r2SCAN meta-GGA gives MnTeF in P3m1, #156 (on the lattice of MnSeF) a calculated energy band gap of 0.00 eV. HSE06 hybrid DFT predicts that HfVAl₆ in P4/mmm, #123 has an elastic stiffness c33 of 253.0 GPa, an elastic stiffness c44 of 107.7 GPa, an isotropic Poisson ratio (VRH) of 0.167, a polycrystalline P-wave velocity of 7.080 km s⁻¹, a polycrystalline shear wave velocity of 4.476 km s⁻¹ and a Debye temperature Θ_D from the average sound velocity of 584.6 K. HSE06 hybrid DFT gives CaCu5-type SrPt₅ a calculated energy band gap of 0.00 eV. HLE17 predicts that TiSi₄C₅ in P3m1, #156 has a calculated minimum direct band gap of 1.559 eV. PBEsol+SOC predicts that Cu₂HgSiSe₂S₂ in Fmm2, #42 (remark: doubtful: it includes the strain energy of another functional's geometry) has an enthalpy of mixing ΔH_mix from the I4̄2m end members Cu₂HgSiS₄ and Cu₂HgSiSe₄ of 7.069 meV atom⁻¹. DFT-LDA gives MgTiAu2Si2 in P-6m2 a net magnetic moment μ of 0.00 Bohr magnetons per atom. r2SCAN meta-GGA predicts that ScNbMoGa in P4mm, #99 (+1% biaxial strain in the (110) plane) (remark: doubtful) has a maximum distance from Mo to its first-shell neighbors of 2.941 Å. r2SCAN+SOC predicts that LiZn3 in P63/mmc has a ΔH_f of -0.16 eV per atom. DFT (PBEsol) predicts that CuRh2Pt in I-4m2 has an elastic stiffness c13 of 201.3 GPa, an elastic stiffness c33 of 375.6 GPa, an elastic stiffness c44 of 137.9 GPa, an unscreened plasma energy averaged over polarisation directions of 4.940 eV, an in-plane Drude plasma frequency of 5.601 eV and a Drude plasma frequency for light polarized along c of 3.235 eV. HSE06 hybrid DFT gives Pd3In in Pm-3m (-1.6% uniaxial strain along [110]) a calculated energy band gap of 0.00 eV. mTASK predicts that Cs₂AlH₅ in P4/mmm, #123 has an electron band mass of 0.81 mₑ. HSEsol gives InGaB₂N₃Sb in Cm, #8 a cell volume per atom of 16.0 Å^3/atom. DFT (PBEsol) predicts that AgTl2TaO4 in Cm has a hole effective mass (harmonic mean over directions) of 1.280 mₑ. DFT-LDA predicts that ZrTaAlC in P3̄m1, #164 has a near-Fermi-level density of states (DOS, window half-width ≈ 0.2 eV) of 0.340 states/eV per atom. In experiments on Si (Ia-3), the thermal conductivity is 20 W/(m K) (polycrystal, 300 K, measured total). r2SCAN meta-GGA predicts that silicon-III (remark: metallic, and in good metals electrons carry most of the heat; the lattice part leaves out scattering by electrons, so may be too high) has a lowest optical phonon frequency at Γ (imaginary shown as negative) of 174.4 cm^-1, a directionally averaged lattice thermal conductivity κ_L at 300 K of 37.41 W/(m·K) and an orientation-averaged phonon thermal conductivity at 300 K for isotopically pure material of 38.68 W/(m·K). MACE-MPA-0 (machine-learned potential) gives Be4Zn3CdSe8 in P1 a ΔH_f of -0.73 eV per atom. DFT (PBEsol) predicts that MgBe₅S₂Te₄ in P3m1, #156 has a cell volume per atom of 20.9 Å^3/atom. DFT (PBEsol) predicts that In2Al2P3Sb in R3m (+1% biaxial strain in the (11-20) plane) (remark: without LO-TO splitting) has a highest phonon wavenumber at q = 0 (without LO–TO splitting) of 420 cm^-1. r2SCAN+D4 gives RbNa2CuS2 in I4/mmm an average ε_∞ of 3.377, a static refractive index n(0) averaged over directions of 1.838 and a linear birefringence (e-ray index minus o-ray index) of 0.180. vdW-DF-C09 predicts that Pt3Ni2In in P4/mmm (on the lattice of Pt3Ni2Au) has a net magnetic moment μ of 0.26 Bohr magnetons per atom. r2SCAN meta-GGA predicts that Y6Co4NiPd in I4/mmm (+2.4% uniaxial strain along [100]) has a near-Fermi-level density of states (DOS, window half-width ≈ 0.4 eV) of 0.469 states/eV per atom, a spin polarisation near the Fermi level of 19.61 %, a maximum site-projected spin moment of 1.380 μ_B, a strain energy of 4.254 meV atom⁻¹ and a uniaxial normal stress (compression negative) of 2.789 GPa. DFT (PBEsol) predicts that ZnLaYAl in F-43m has an elastic stiffness c44 of 49.78 GPa, an unscreened plasma energy averaged over polarisation directions of 3.022 eV, a directionally averaged resistivity–mean free path product of 19.08 10⁻¹⁶ Ω m², an isotropic Poisson ratio (VRH) of 0.259, a polycrystalline P-wave velocity of 4.350 km s⁻¹ and a polycrystalline shear wave velocity of 2.481 km s⁻¹. r2SCAN meta-GGA gives VSbO₅ in P4/nmm, #129 (remark: doubtful: it includes the strain energy of another functional's geometry) a ΔH_f of -1.76 eV per atom. DFT (PBEsol) predicts that LiNiBr₄ in I4̄, #82 (remark: not the ground state) has a cell volume per atom of 28.8 Å^3/atom. r2SCAN meta-GGA predicts that PdPt in R3̄m, #166 has a lowest optical phonon frequency at Γ (imaginary shown as negative) of 53.44 cm^-1. MACE-MPA-0 (machine-learned potential) gives RuAl2 in I4/mmm (-1.5% uniaxial strain along [110]) a lowest optical phonon frequency at Γ (imaginary shown as negative) of 232.7 cm^-1. HSE06 hybrid DFT predicts that Fe₅Al₄Si in P4/mmm, #123 (-1.5% biaxial strain in the (110) plane) (remark: doubtful: it relaxed to a cell whose proportions differ from the given one's by over 8%) has a calculated energy band gap of 0.00 eV. HSE06 hybrid DFT predicts that CaAgRhH₆ in F4̄3m, #216 (+1.5% uniaxial strain along [001]) has a calculated minimum direct band gap of 4.635 eV. Experiment gives MgGeN2 (Pna21) a band gap of 4.28 eV (film, optical transmittance). DFT (PBEsol) gives magnesium germanium nitride (MgGeN₂) in R3m, #160 (+2% biaxial strain in the (10-10) plane) (remark: doubtful: the gap is so narrow that the bands may be crossed or inverted) a calculated minimum direct band gap of 0.092 eV. rVV10 gives ordered SnS₀.₅Se₀.₅Te in P3m1, #156 (remark: without LO-TO splitting) a highest phonon wavenumber at q = 0 (without LO–TO splitting) of 244 cm^-1. DFT (PBEsol) gives Ag₂AsS₃ in Imm2, #44 (-4.5% biaxial strain in the (100) plane, other dimensions held) (remark: without LO-TO splitting) a highest phonon wavenumber at q = 0 (without LO–TO splitting) of 390 cm^-1. HSE06 hybrid DFT gives Hf₂Ge in I4/mcm, #140 (-0.5% uniaxial strain along [110]) a near-Fermi-level density of states (DOS, window half-width ≈ 0.2 eV) of 0.347 states/eV per atom, a strain energy of 0.390 meV atom⁻¹ and a uniaxial normal stress (compression negative) of -1.077 GPa.